Calculated properties

We ran PBEsol on Ag2Li [P2/m, No. 10] and found that its bulk modulus is 68 GPa.
When PbSn3Cs4F12 [Im-3m, No. 229] is calculated with SevenNet-0 (machine-learned potential), the bulk modulus is 43 GPa.
When ZrTi4N5 [I4/m] is calculated with PBEsol, the bulk modulus is 287 GPa.
We ran PBE on antiperovskite Sc3InN [Pm-3m] and found that its bulk modulus is 106 GPa.
We ran PET-OMAD-S (machine-learned potential) on β-HgS [F-43m, No. 216] and found that its bulk modulus is 58 GPa. In the lab, HgS (α (cinnabar), P3121) shows a bulk modulus of 19.4 GPa (298 K).
We ran PBE on In4NP2As [R3m, No. 160] and found that its bulk modulus is 62 GPa.
When Pt3NiCo2Fe2 [I4mm, No. 107] is calculated with PET-OMat-S (machine-learned potential), the bulk modulus is 181 GPa.
When AlGa2As3 [Cm] is calculated with PBEsol, the bulk modulus is 70 GPa.
When GaAl3P4 [Pm, No. 6] is calculated with PET-MAD-S 1.6 (machine-learned potential), the bulk modulus is 81 GPa.
When SnGe4C [P3m1, No. 156] is calculated with PBE, the bulk modulus is 62 GPa.
When Pt [Fm-3m, No. 225] is calculated with r2SCAN, the bulk modulus is 273 GPa. Measurements on Pt (Fm-3m) find a bulk modulus of 278.3 GPa (fcc).
We ran PBE on Ag4CaCdN2I2 [I4/mmm] and found that its bulk modulus is 62 GPa.
We ran PBE on TaSi [Fm-3m, No. 225] and found that its bulk modulus is 162 GPa.
When HgCd4Te5 [Imm2, No. 44] is calculated with MACE-MPA-0+D3(BJ) (machine-learned potential), the bulk modulus is 39 GPa.
When PdPtTe4 [P2_1/c, No. 14] is calculated with SevenNet-l3i5 (machine-learned potential), the bulk modulus is 81 GPa.
When Sn4Cu [Ccce, No. 68] is calculated with PET-MAD-S 1.6 (machine-learned potential) (remark: doubtful), the bulk modulus is 58 GPa.
We ran EAM (force field) on Ta [Im-3m, No. 229] and found that its bulk modulus is 192 GPa. In experiments on Ta (Im-3m), the bulk modulus is 200 GPa.
When rock-salt TiN [Fm-3m, No. 225] is calculated with LDA, the bulk modulus is 321 GPa. In the lab, it shows a bulk modulus of 325 GPa (cubic).
When NiTiSi4 [P4/mmm, No. 123] is calculated with MACE-MPA-0 (machine-learned potential), the bulk modulus is 135 GPa.
When In6Te3Se2S [P3m1, No. 156] is calculated with PET-OMat-S+D3(BJ) (machine-learned potential), the bulk modulus is 27 GPa.
We ran PET-MAD-S 1.6 (machine-learned potential) on Cd3Mg4ZnS5Se3 [Cm] and found that its bulk modulus is 56 GPa.
When luzonite-type Ga3InN4 is calculated with PBE, the bulk modulus is 155 GPa.
When Pb3SnPd8Ge4 [Cm, No. 8] is calculated with PET-OMAD-S (machine-learned potential), the bulk modulus is 112 GPa.
When GaIn2B3N3P3 [P31m, No. 157] is calculated with r2SCAN, the bulk modulus is 148 GPa.
When LaCsS2 [R-3m, No. 166] is calculated with PET-OMat-S (machine-learned potential), the bulk modulus is 36 GPa.
We ran PET-OMat-S (machine-learned potential) on In4PSb3 [Pmm2, No. 25] and found that its bulk modulus is 40 GPa.
We ran PBEsol on Al2LiNaO4 [C2/m, No. 12] and found that its bulk modulus is 144 GPa.
We ran SevenNet-0+D3(BJ) (machine-learned potential) on Mg2ClBr3 [P2/m, No. 10] and found that its bulk modulus is 17 GPa.
We ran PET-OMAD-S (machine-learned potential) on Ga2AlPAs2 [I-4m2] and found that its bulk modulus is 69 GPa.
When CdSe [Fm-3m, No. 225] is calculated with PET-OMAD-S (machine-learned potential), the bulk modulus is 66 GPa. Experiment gives it a bulk modulus of 74 GPa (6-coordinate, high-pressure phase).
When CoVSi [F-43m, No. 216] is calculated with PBEsol, the bulk modulus is 209 GPa.
We ran PET-OMAD-S (machine-learned potential) on ZnSiN2 [R3m] and found that its bulk modulus is 182 GPa.